First-principles data

Compound, Space group, Case, Functional, Remark, Result, experimental value
CaMg5Ge2O2, Imm2, -, PBEsol, -, atomic volume 16 Å³ per atom, -
OsB, I41md, -, HSE06, -, computed energy band gap 0.0 eV, -
TiNbGa2As2, "P4mm, No. 99", at the lattice parameters of TiNbSi2As2, SevenNet-0 (machine-learned potential), -, frequency of the lowest Γ-point optical mode (negative values denote imaginary frequencies) 81.71 1/cm, -
Pt4Pd6LiCu, "I4/mmm, No. 139", -, BEEF-vdW, -, density of states N(E) averaged over approximately EF ± 0.4 eV 1.386 states/eV per atom, -
Hg4CdSe2Te3, "Imm2, No. 44", +0.5% equibiaxial strain in (010), Stillinger-Weber (force field), -, atomic volume 32 Å³ per atom, -
Hf2Mn3Ir, "R-3m, No. 166", -3% equibiaxial strain in (11-20), r²SCAN, not the ground state, net magnetization 1.1 μB/atom, -
MgCd2S2Te, "P3m1, No. 156", -, LDA, -, C44 12.98 GPa; polycrystalline Poisson's ratio ν (Hill average) 0.370; longitudinal wave velocity of the polycrystalline aggregate 4.029 km/s; aggregate shear-wave velocity VS 1.827 km/s; ΘD (elastic) 207.1 K, -
HfTi4Mn, C2/m, -1.2% biaxial strain in the (001) plane, MACE-MPA-0 (machine-learned potential), -, E_strain 3.337 meV per atom; average in-plane stress (σxx + σyy)/2 (tensile > 0) -2.666 GPa, -
ZrS3, P21/m, +1% uniaxial strain along [100], rVV10, -, frequency of the lowest Γ-point optical mode (negative values denote imaginary frequencies) 78.78 1/cm, -
InGa3P3Sb, "Pm, No. 6", -, optPBE-vdW, -, atomic volume 25 Å³ per atom, -
ScInGaAl, Pmmm, -, PET-MAD-S 1.6 (machine-learned potential), -, atomic volume 19 Å³ per atom, -
Pb3SnSTe3, "R3m, No. 160", +1% [0001] uniaxial strain, HSE06, -, computed energy band gap 0.7 eV, -
KBC, "P63/mmc, No. 194", -, r²SCAN, -, E_f 0.1 eV atom⁻¹, -
CaMgSi, "F-43m, No. 216", -, PBEsol, -, E_f -0.4 eV atom⁻¹, -
Mg6S3OSe2, "P1, No. 1", -, SevenNet-l3i5 (machine-learned potential), -, polycrystalline shear modulus in the Voigt-Reuss-Hill approximation 20.05 GPa; isotropic Young's modulus in the Voigt–Reuss–Hill (VRH) scheme 53.58 GPa; maximum zone-centre phonon frequency ω_max of the modelled cell 392.7 1/cm; enthalpy of mixing ΔH_mix from the Cc end members Mg3S2Se and Mg3O2Se 27.63 meV per atom; polycrystalline Poisson's ratio ν (Hill average) 0.336; longitudinal wave velocity of the polycrystalline aggregate 5.553 km/s, -
WRu, "P4/nmm, No. 129", -, PBEsol+DMFT, -, maximum dynamically screened moment of a d shell in the paramagnetic state 0.107 Bohr magnetons; max. d-shell μ_inst 1.552 Bohr magnetons; mass enhancement m*/m 1.095, -
PtAl4Sn, "P4/mmm, No. 123", -, PBEsol, -, compression modulus 89 GPa, -
Cs2NaNbSe4, I-42m, -, LDA, -, hole effective mass (harmonic mean over directions) 0.995 m_e; polycrystalline shear modulus in the Voigt-Reuss-Hill approximation 6.39 GPa; isotropic Young's modulus in the Voigt–Reuss–Hill (VRH) scheme 17.36 GPa; C11 46.70 GPa; C12 8.09 GPa, -
Al5As3Sb2, "Imm2, No. 44", "under biaxial strain of +3% in the (001) plane, other dimensions fixed", SCAN, -, computed energy band gap 1.1 eV, -
wurtzite CdS, "P63mc, No. 186", -1.5% [1-100] uniaxial strain, Stillinger-Weber (force field), -, atomic volume 25 Å³ per atom, unstrained CdS (P63mc): volume 25.12 Å³/atom (diffraction)
zincblende MgTe, -, -0.8% equibiaxial strain in (001), r²SCAN, -, E_strain 0.507 meV per atom; average in-plane stress (σxx + σyy)/2 (tensile > 0) -0.316 GPa, -
BClBrI, "P21/m, No. 11", -, LDA, without LO-TO splitting, maximum zone-center phonon frequency (no LO-TO splitting) 894 1/cm, -
Hg4Se3S, "Amm2, No. 38", -3% [010] uniaxial strain, PBEsol, without LO-TO splitting, maximum zone-center phonon frequency (no LO-TO splitting) 239 1/cm, -
Sr2Ag, "I4/mmm, No. 139", -, r²SCAN, -, phonon contribution to the basal-plane electrical resistivity at 300 K 20.66 μΩ-cm; c-axis resistivity due to electron-phonon scattering at 300 K 18.17 μΩ-cm; electron-phonon interaction constant lambda 0.293; electron mean free path (EMFP) at 300 K 10.32 nm, -